[AM05] W2MoN3 (P3m1), +1% biaxial strain in the (0001) plane: density of electronic states g(E) within roughly 0.4 eV on either side of the Fermi level = 0.674 states/eV per atom, mean in-plane stress (negative in compression) = 4.060 GPa
[PBEsol] Hf₅AlSiC₃ (R3m, No. 160), -1% biaxial strain in the (0001) plane: (0001) out-of-plane strain = 0.619 %
[CHGNet 0.3.0 (machine-learned potential)] CoWP (Pnma, No. 62), +3% biaxial strain in the (001) plane (remark: doubtful: it relaxed to a cell whose proportions differ from the given one's by over 8%): cell volume per atom = 12 A^3/atom
[MACE-MPA-0 (machine-learned potential)] Pt₂GeSi (Pmc2₁, No. 26), +1.12% shear strain between [001] and [100]: strain energy Es = 0.289 meV/atom, shearing stress (τ) = 0.516 GPa
[PBEsol] cubic BaBiO3 (Fm-3m): cell volume per atom = 17 A^3/atom; vs expt.: volume = 16.90 Å³/atom (diffraction)
[PBEsol] mu-Mo₆Co₇, +0.8% biaxial strain in the (0001) plane: theoretical band gap Eg = 0.0 eV
[GFN1-xTB (tight binding)] Ge₃Sn (P4̄m2, No. 115) (remark: without LO-TO splitting): top zone-centre optical mode = 234 cm⁻¹
[PBEsol+D3(BJ)] BiSb (Fm3̄m, No. 225) (remark: doubtful): density of electronic states g(E) within roughly 0.2 eV on either side of the Fermi level = 0.246 states/eV per atom, mean Fermi velocity ⟨vF⟩ = 6.829 10⁵ m/s
[rev-vdW-DF2] ZnSnCu₂O₄ (I4mm, No. 107): formation energy = -0.9 eV per atom
[LDA] Co2Pd2Si3Ge (Pm): density of electronic states g(E) within roughly 0.2 eV on either side of the Fermi level = 0.378 states/eV per atom
[GW (G₀W₀@PBE)] Pb₂SSe (R3̄m, No. 166): theoretical band gap Eg = 0.8 eV; vs expt.: PbS0.5Se0.5 (alloy, Fm-3m): band gap = 0.33 eV (300 K)
[PET-OMAD-S (machine-learned potential)] Ti₂CuAl (P4/mmm, No. 123): bulk modulus = 112 GPa
[PBEsol] greenockite (CdS): lowest zone-center optical phonon frequency (negative if imaginary) = 44.10 cm⁻¹
[LDA] SnHfSiO₆ (P2, No. 3): electron band mass = 0.73 m_e
[SevenNet-l3i5 (machine-learned potential)] HfNb₃O₈ (Immm, No. 71), at 12 GPa: cell volume per atom = 12 A^3/atom
[PET-OMat-S (machine-learned potential)] Al₅Sb₃As₂ (I4̄m2, No. 119): Voigt–Reuss–Hill shear modulus = 31.71 GPa, VRH Young's modulus = 79.79 GPa, elastic stiffness coefficient c11 = 103.0 GPa, elastic stiffness coefficient c12 = 22.02 GPa, elastic stiffness coefficient c13 = 40.29 GPa, elastic stiffness coefficient c33 = 83.93 GPa
[PET-OMat-S (machine-learned potential)] MnFeCo₃Ni₃ (P4̄m2, No. 115), +1.2% biaxial strain in the (001) plane: strain energy Es = 1.478 meV/atom, mean in-plane stress (negative in compression) = 1.747 GPa
[PBE] TiNiCu (I4mm, No. 107), -1% uniaxial strain along [110]: density of electronic states g(E) within roughly 0.2 eV on either side of the Fermi level = 0.460 states/eV per atom, mean Fermi velocity ⟨vF⟩ = 3.618 10⁵ m/s
[r2SCAN] In₂AlP₂As (P3m1, No. 156): electron band mass = 0.10 m_e
[GFN1-xTB (tight binding)] InGaP₂ (P3m1, No. 156) (remark: without LO-TO splitting): top zone-centre optical mode = 341 cm⁻¹; vs expt.: InGaP2 (alloy, F-43m): highest zone-centre phonon = 372 cm⁻¹ (infrared transmission)
[LDA] zinc-blende GaN (F-43m): energy difference ΔE with respect to the wurtzite phase = 5.52 meV/atom
[MACE-MPA-0 (machine-learned potential)] PrMnCo (Ima2) (remark: doubtful: it relaxed to a cell whose proportions differ from the given one's by over 8%): Voigt–Reuss–Hill shear modulus = 20.75 GPa, VRH Young's modulus = 57.02 GPa, Poisson's ratio (Hill) = 0.374, speed of sound (longitudinal, polycrystalline) = 3.603 km/s, transverse sound velocity vt of the polycrystalline aggregate = 1.615 km/s, Debye temperature (elastic) = 208.0 K
[PBE] K₂AgVSe₄ (Fddd, No. 70), -2% biaxial strain in the (001) plane: theoretical band gap Eg = 1.0 eV
[EAM (force field)] WMo (Cmmm, No. 65), -0.8% uniaxial strain along [001]: cell volume per atom = 16 A^3/atom